Computed values

ordered Mg0.4Cd0.2Zn0.4O [R3m], -3% uniaxial strain parallel to [0001] by mBJ -> me* 0.49 mₑ
W3SnS4Te4 [P3m1] by r²SCAN+D3(BJ) (remark: doubtful) -> D(E) averaged from about 0.4 eV below to about 0.4 eV above EF 0.178 states/eV per atom
ordered Mg0.5Cd0.5Te [Cm] by r²SCAN+rVV10 -> enthalpy of formation -0.8 eV atom⁻¹
Cd2SnMgO4 [Pmm2], (001) biaxial strain, ε∥ = +1.6%, ε⊥ = 0 by PET-MAD-S 1.6 (machine-learned potential) -> strain energy per atom 4.728 meV/atom, ⟨σ∥⟩ (tension positive) 2.963 GPa
PbSi7C4Ge4 [P3m1] by rev-vdW-DF2 -> average volume per atom 16 Å^3/atom
AuAlO2 [R-3m] by r²SCAN (remark: doubtful: it includes the strain energy of another functional's geometry) -> enthalpy of formation -1.8 eV atom⁻¹
ilmenite-type manganese metastannate by SevenNet-l3i5 (machine-learned potential) -> average volume per atom 13 Å^3/atom; vs measured: volume = 12.02 Å³/atom (diffraction)
ordered MoSe1.5Te0.5 [P3m1], -1.2% (0001) biaxial strain by PBE+D3(BJ) -> lowest zone-centre optic mode frequency (negative when imaginary) 31.24 1/cm
TiSnS3Se [P3m1], -3% (0001) biaxial strain by DFT-LDA -> strain energy per atom 21.20 meV/atom, ⟨σ∥⟩ (tension positive) -5.843 GPa
Fe6CoPdNi2 [P4mm], +3% uniaxial strain parallel to [100] by PET-OMat-S (machine-learned potential) -> strain energy per atom 2.797 meV/atom, longitudinal stress in uniaxial tension (+) or compression (−) 2.409 GPa
ordered Cs0.5Na0.5Cl [R-3m] by GGA-PBE -> harmonic average of the effective mass of holes over crystal directions 1.417 mₑ, isotropic shear modulus μ (Hill approximation) 7.38 GPa, aggregate Young's modulus Y (VRH) 19.20 GPa, stiffness matrix element C11 21.86 GPa, stiffness matrix element C12 11.81 GPa
In3SbSe6, sheet by HSE03 (remark: doubtful) -> conduction band minimum below the vacuum level 5.4 eV
In2NP [P-3m1] by r²SCAN -> ρ 6.794 g/cm³, mean nearest-neighbor separation 2.498 Å, unit cell dimension a 3.436 Å, c 6.565 Å, In-site bond length averaged over the 3 nearest neighbours 2.413 Å
NbWS4, two-dimensional (2D) nanosheet by r²SCAN -> D(E) averaged from about 0.2 eV below to about 0.2 eV above EF 0.390 states/eV per atom
InGa2P2As [P3m1], under an applied pressure of 2 GPa by HSE -> calculated band gap 1.2 eV
Ag6AlSb [Pmm2], -1% uniaxial strain along [010] by vdW-DF-C09 -> D(E) averaged from about 0.2 eV below to about 0.2 eV above EF 0.279 states/eV per atom